First-principles data

| formula | symmetry | system | functional | remark | volume [Å³/atom] | measured |
|---|---|---|---|---|---|---|
| In₄Al₃NAs₆ | R3m | - | r2SCAN meta-GGA | - | 24.1 | - |
| ScPd₂Sb | Fm3̄m | - | mBEEF | - | 17.5 | - |
| Ti₂FeCu | P4/mmm | - | HSE06 hybrid DFT | - | 13.5 | - |
| Zr2Co2Ni | Immm | -1.6% biaxial strain in the (001) plane | DFT (PBEsol) | - | 14.4 | - |
| Ti5Cu3Co2 | P3m1 | - | r2SCAN meta-GGA | - | 14.3 | - |
| Pd₃Cu₂In₂ | C2/m | - | DFT (PBEsol) | - | 15.2 | - |
| TaCo | P2₁/m | - | r2SCAN meta-GGA | - | 14.1 | - |
| In₃GaP₃As | Amm2 | - | r2SCAN meta-GGA | - | 25.0 | - |
| Ba₂YInAg₂S₂Se₄ | C2/m | -0.75% strain applied along the [100] axis | DFT (PBEsol) | - | 24.5 | - |
| W₂CoPt₂Ni | P4mm | - | DFT (PBEsol) | - | 13.6 | - |
| Zr₂Sn | I4/mcm | - | DFT-LDA | - | 21.8 | - |
| L12 SnNi3 | Pm-3m | - | HSE06 hybrid DFT | - | 12.5 | volume 13.03 Å³/atom (diffraction) |
| PdO₂F₂ | P1̄ | 2 GPa | HSE06+D3 | - | 12.1 | - |
| NiTiO₃ | R32 | ordered R32 structure with 12% unlike-atom pairs | rigid-ion Morse (force field) | - | 10.8 | NiTiO3 (R-3): volume 10.11 Å³/atom (diffraction) |
| Fe₃Co₃Ni | I4mm | -2.4% equibiaxial strain in (110) | SevenNet-l3i5 (machine-learned potential) | doubtful: it relaxed to a cell whose proportions differ from the given one's by over 8% | 11.2 | - |
| SrLa₂Cu₃Ag₃ | P6̄2m | -0.8% strain applied along the [112̄0] axis | PET-MAD-S 1.6 (machine-learned potential) | - | 23.1 | - |
| Ti₄InSn | P6̄m2 | - | r2SCAN meta-GGA | - | 18.3 | - |
| MnOF | P4₁2₁2 | - | PET-OMat-S (machine-learned potential) | not the ground state | 11.2 | - |
| HgSnBi₂ | Pm3̄m | - | DFT (PBEsol) | - | 27.6 | - |
| W₅MoN₆ | P3m1 | -1% equibiaxial strain in (0001) | BEEF-vdW | - | 11.8 | - |
| BaRa₂In₃Si₃H₃ | R3 | - | r2SCAN meta-GGA | - | 24.4 | - |
| MgZnTe₂ | Pmn2₁ | - | DFT (PBEsol) | - | 30.5 | - |
| La₄Ni₆Au₂SiGe₇ | I4̄2m | - | r2SCAN+rVV10 | - | 17.6 | - |
| MgCuAgI4 | Aem2 | - | HSE06 hybrid DFT | - | 36.3 | - |
| W₃MoSe₄Te₄ | Pm | -3% equibiaxial strain in (001) | rev-vdW-DF2 | - | 23.4 | - |
| IrCo₂NiAl₄ | R3̄m | - | DFT (PBEsol) | - | 12.0 | - |
| AgI3 | R-3m | - | PBEsol0 | - | 37.9 | - |
| Pd3Zn8 | C2/m | - | PET-OMat-S (machine-learned potential) | - | 14.5 | - |
| Zr₂IrCo₃Si₄ | P4̄m2 | - | SG4 | - | 13.7 | - |
| ErTiSi | P4/nmm | +1.6% equibiaxial strain in (110) | DFT (PBEsol) | - | 20.4 | - |
| BaMg₂Ag₃ | P4/mmm | - | PET-OMat-S (machine-learned potential) | - | 23.2 | - |
| SnGe₃Te₄ | Pmmm | 0.5 GPa | DFT (PBEsol) | - | 26.9 | - |